First-principles data

HfZrTaNb2N5 [Imm2], [001], [100] shear strain component = +3.6%
functional: DFT-r2SCAN
density of states within about 0.2 eV of the Fermi energy: 0.362 states/eV per atom
strain energy per atom: 9.559 meV atom⁻¹
shear stress τ: 7.653 GPa

MoOSe [P2_13]
functional: DFT-PBE
density of states within about 0.4 eV of the Fermi energy: 0.939 states/eV per atom

Sn2Ge5Si [P3m1], +1.5% [0001] uniaxial strain
functional: DFT (LDA)
mean atomic volume: 24.9 Å³/atom

In2GaAl2N5 [R3m], (0001) in-plane biaxial strain of +2.4%, no out-of-plane cell relaxation
functional: DFT-PBEsol
strain energy per atom: 16.58 meV atom⁻¹
average of the two in-plane principal stresses (tension taken as positive): 8.514 GPa

GaAlPSb [R3m], biaxially strained by -1% in the (0001) plane
functional: DFT-PBE
out-of-plane strain ε⊥ for the (0001) orientation: 0.461 %

Pb3NbZr2O9 [Cmmm], at a pressure of 12 GPa
functional: DFT-PBEsol
calculated band-gap energy: 0.00 eV

pyrite-type ZnSe2 [Pa-3]
functional: DFT-PBEsol
crystal density: 6.097 g cm⁻³
mean nearest-neighbour distance: 2.460 Å
lattice parameter a: 6.243 Å
mean distance d_avg of the 6 nearest atoms from the Zn site: 2.621 Å
expt.: a = 6.293 Å

Mg3ZnGe2O8 [R-3m]
functional: MACE-MPA-0 (machine-learned potential)
C44: 79.22 GPa
VRH Poisson's ratio: 0.272
vL (polycrystal): 7.671 km/s
isotropic aggregate VS: 4.291 km/s
Debye characteristic temperature from elastic data: 647.1 K